Calculated properties

B2 PdMn was studied in DFT-PBE (remark: not the ground state), where its theoretical density equals 8.799 g/cm^3, its mean distance to the closest neighbouring atom equals 2.704 Å, its lattice parameter a equals 3.123 Å and its average distance from the Mn site to its 8 nearest neighbors equals 2.704 Å. Measurements on it find a = 3.16 Å (β, CsCl type, approximate).

orthorhombic SrPbRu$_2$O$_6$ (Amm2, No. 38) (ε$_{biax}$ = +1.6% in the (001) plane) was studied in DFT-PBEsol, where its d$_{max}$ from Ru to its first coordination shell equals 2.053 Å and its ε$_⊥$ (normal to the (001) plane) equals -1.688 %.

Within PET-OMat-S (machine-learned potential), hexagonal Ca$_3$Ag$_3$P$_2$Bi (P$\bar{6}$, No. 174) is found to have an elastic modulus C$_{44}$ of 31.63 GPa, a ν$_{VRH}$ of 0.268, a longitudinal sound velocity v$_l$ (polycrystalline) of 4.031 km s⁻¹, a transverse elastic wave velocity in the polycrystal of 2.270 km s⁻¹ and a Θ$_D$ (elastic) of 266.3 K.

Within DFT-PBE, hexagonal Mg$_6$GaSb (P$\bar{6}$m2, No. 187) (keeping the In$_6$GaSb lattice) is found to have an electronic DOS in a window of about ±0.2 eV centered on the Fermi energy of 0.458 states/eV per atom.

rhombohedral CdHgSe$_2$ (R3m, No. 160) was studied in DFT-HSE06, where its calculated min. direct gap equals 0.585 eV.

Al2TaNbO8 (Cm) (-0.75% biaxial strain in the (001) plane) was studied in DFT-PBE, where its d$_{max}$ from Al to its first coordination shell equals 2.023 Å and its ε$_⊥$ (normal to the (001) plane) equals 0.468 %.

Within PET-OMat-S (machine-learned potential), AlAs (Pa-3) is found to have an average volume per atom of 21.6 Å3/atom. When AlAs (F-43m) is measured, the volume is 22.67 Å³/atom (diffraction).

Within PBE+D3(BJ), monoclinic TiIrBr$_6$ (C2, No. 5) is found to have a total magnetic moment per atom of 0.12 μ_B/atom.